Simulation summary

| Compound | Space group | System | Theory | Remark | Result | expt. |
|---|---|---|---|---|---|---|
| GaAl5As6 | C222, #21 | on the lattice of GaAl5P6 | TASK | - | theoretical smallest direct gap 2.211 eV | - |
| monoclinic Ba2BiSbO6 | - | +3% uniaxial strain along [100], other dimensions held | HSE | - | theoretical smallest direct gap 3.820 eV | - |
| MgZn5Te6 | P3m1, #156 | +1.6% biaxial strain in the (10-10) plane | evGW0@PBEsol | - | theoretical smallest direct gap 2.224 eV | - |
| CdInGaSe2Te2 | C2 | +2.4% uniaxial strain along [001] | DSH | - | theoretical smallest direct gap 2.042 eV | - |
| Rb2Li2TeSe | Imma, #74 | +1% uniaxial strain along [001] | HSE | - | theoretical smallest direct gap 3.064 eV; energy relative to the unstrained cell 0.197 meV/atom; uniaxial stress, positive in tension 0.209 GPa | - |
| In2Al2As3Sb | Cm, #8 | - | AM05 | - | theoretical smallest direct gap 0.303 eV | - |
| ZrPtS3Te | P3m1, #156 | +1% biaxial strain in the (0001) plane | HSE06+D3(BJ) | - | theoretical smallest direct gap 0.785 eV; energy relative to the unstrained cell 2.178 meV/atom; mean in-plane stress, positive in tension 1.651 GPa | - |
| PbSnSSe | R3m, #160 | +0.8% biaxial strain in the (0001) plane | PBE0-1/3 | - | theoretical smallest direct gap 1.030 eV; energy relative to the unstrained cell 0.241 meV/atom; mean in-plane stress, positive in tension 0.365 GPa | - |
| KGaSn | P63/mmc | - | HSE12s | - | theoretical smallest direct gap 0.657 eV | - |
| YAlF6 | Fm-3m, #225 | - | HSE | - | theoretical smallest direct gap 9.560 eV | - |
| K2Li4BiSb | Pmm2, #25 | -0.75% uniaxial strain along [001] | GLLB-SC | - | theoretical smallest direct gap 1.790 eV | - |
| CN | Pnnm, #58 | -1.5% biaxial strain in the (010) plane | HSE | - | theoretical smallest direct gap 6.371 eV; energy relative to the unstrained cell 9.413 meV/atom; mean in-plane stress, positive in tension -16.94 GPa | - |
| MgCu2SiS4 | Pmn21, #31 | +1.5% biaxial strain in the (001) plane, other dimensions held | TM | - | theoretical smallest direct gap 1.794 eV | unstrained MgCu2SiS4 (orthorhombic, Pmn21): band gap 3.2 eV |
| RbScSe2 | R-3m, #166 | - | LDA (VWN) | - | theoretical smallest direct gap 1.880 eV | - |
| NaYIn2Cl6 | R3 | on the lattice of NaScIn2Cl6 | evGW@r2SCAN | - | theoretical smallest direct gap 6.207 eV | - |
| trigonal cesium bismuth bromide | - | -3% biaxial strain in the (0001) plane | GW (G0W0 from r2SCAN) | - | theoretical smallest direct gap 4.252 eV | unstrained Cs3Bi2Br9 (P-3m1): optical gap 2.84 eV (spectroscopic ellipsometry) |
| beryllia (BeO) | I4/m, #87 | - | r2SCAN0 | - | theoretical smallest direct gap 9.407 eV | BeO (P63mc): band gap 10.6 eV |
| YAlSbAsO8 | I-4m2, #119 | - | HSE | - | theoretical smallest direct gap 3.444 eV | - |
| ZnO | R3m | - | HSE | - | theoretical smallest direct gap 2.476 eV | ZnO (P63mc): band gap 3.37 eV (300 K) |
| GaAl2P2Sb | I-4m2, #119 | at 4 GPa | HSE12 | - | theoretical smallest direct gap 1.945 eV | - |
| MgZn3S4 | P3m1, #156 | - | GW (G0W0 from r2SCAN) | - | theoretical smallest direct gap 3.818 eV | Zn0.75Mg0.25S (alloy, P63mc): band gap 3.95 eV (film, 300 K, optical transmission) |
| InGa3P2Sb2 | R3m, #160 | - | HISS+SOC | doubtful: the gap is so narrow that the bands may be crossed or inverted | theoretical smallest direct gap 0.077 eV | - |
| In3GaSe2S2 | R3m, #160 | -1.5% uniaxial strain along [11-20] | rev-vdW-DF2 | - | theoretical smallest direct gap 0.684 eV | - |
| Cs4SeS5 | Cm, #8 | on the lattice of Fr4SeS5 | DD-RSH-CAM | - | theoretical smallest direct gap 3.542 eV | - |